DFT results

wurtzite MgS by AM05 → volume 22.7 Å^3/atom; vs experimental value: MgS (Fm-3m): volume = 17.61 Å³/atom (diffraction)
GeInSb₃Te₇ (P3m1, #156) by TPSS → DOS near EF (about ±0.4 eV) 0.180 states/eV per atom
Pb₅Si₂Sn (P3m1, #156), under an applied pressure of 1.5 GPa by DFT-PBE → length of lattice vector a 4.585 Å, c-axis length 15.31 Å, ρ 7.214 g/cm3, average nearest-neighbor distance 2.722 Å, minimum first-shell distance around Pb 2.764 Å, largest Pb–ligand distance in the first coordination shell 3.029 Å
HgMn₂Te₃ (I4̄m2, #119) by PET-OMat-S (machine-learned potential) (remark: not the ground state) → isotropic shear modulus μ (Hill approximation) 12.24 GPa, VRH Young's modulus 32.61 GPa, C11 52.64 GPa, C12 17.79 GPa, C13 27.57 GPa, C33 39.81 GPa
Cu₃NaRu₂S₆ (C2/m, #12) by DFT-PBE → E_f -0.29 eV/atom
hexagonal O₃W (P6/mmm, #191) by HSE06@PBE → computed bandgap 2.21 eV; vs experimental value: O3W (hexagonal, P6/mmm): optical gap = 3.17 eV (nanostructure, hydrothermal nanosheet film grown with 20% ethanol, UV-Vis Tauc plot)
GeSi (Pmm2, #25), -1.5% equibiaxial strain in (001) by DFT-r2SCAN → strain energy Es 5.038 meV per atom, average of the two in-plane principal stresses (tension taken as positive) -2.569 GPa
Cd6ZnS7 (Cm), +1.12% shear strain between [100] and [010] by Stillinger-Weber (force field) → strain energy Es 0.394 meV per atom, shear component of the stress tensor 0.469 GPa
PbNi2O3 (Cmmm), at 2 GPa by DFT-PBEsol → magnetic moment per atom 0.10 μB per atom
HfO₆Sr₂Ti (I4/m, #87) by DFT-PBEsol → min. optical phonon freq. at Γ (imag. as negative) -28.18 cm-1
O₆SnSr₂Zr (P4/mcc, #124) by DFT-PBE → E_f -2.74 eV/atom
GeSn3O4, sheet by DFT-PBEsol → average nearest-neighbor distance 2.135 Å, out-of-plane distance between the outermost atoms 2.400 Å, length of lattice vector a 5.278 Å, average Ge-site bond length (4 nearest neighbors) 2.080 Å
InAl3N4 (P3m1) by DFT-PBEsol → length of lattice vector a 3.207 Å, c-axis length 20.92 Å, ρ 4.487 g/cm3, average nearest-neighbor distance 1.914 Å, minimum first-shell distance around Al 1.873 Å, largest Al–ligand distance in the first coordination shell 1.939 Å
AlAs₂In₂P (Cm, #8) by DFT-PBE → computed bandgap 0.81 eV
Co₂Fe₃ (I4/mmm, #139) by PET-OMat-S (machine-learned potential) → volume 11.5 Å^3/atom
BaSrTi2O6 (Cm), +3% biaxial strain in the (001) plane, other dimensions held by DFT-PBE → average nearest-neighbor distance 2.037 Å, minimum first-shell distance around Sr 2.639 Å, largest Sr–ligand distance in the first coordination shell 3.213 Å
O₈SnZr₃ (R3̄, #148) by DFT-PBEsol → E_f -2.98 eV/atom
CsO₃RbV (Cmce, #64) by PBE+U → length of lattice vector a 6.129 Å, cell parameter along the b axis 12.64 Å, c-axis length 13.76 Å
CdPbSSe (R3m, #160) by PBE0 → computed Eg^dir 2.421 eV
BaO₆PbTi₂ (P4mm, #99) by PBEsol+U (remark: doubtful) → conduction-band effective mass 0.85 m0
HfWSe5 (I4mm), at 3 GPa by PET-OMat-S (machine-learned potential) → volume 37.5 Å^3/atom
MnPd (C2/m, #12), under an applied pressure of 3 GPa by SCAN → computed bandgap 0.00 eV; vs experimental value: MnPd (P4/mmm) at ambient pressure: band gap = 0 eV (metallic, no gap)
AlCl₃ (C2/m, #12), under an applied pressure of 1 GPa by PBE+D3(BJ) (remark: without LO-TO splitting) → highest optical phonon frequency at Γ 445 cm-1
Bi₂O₂Se (I4/mmm, #139), +3% axial strain in the [001] direction by MACE-MPA-0+D3(BJ) (machine-learned potential) → volume 18.8 Å^3/atom; vs experimental value: unstrained Bi2O2Se (I4/mmm): volume = 18.49 Å³/atom (diffraction)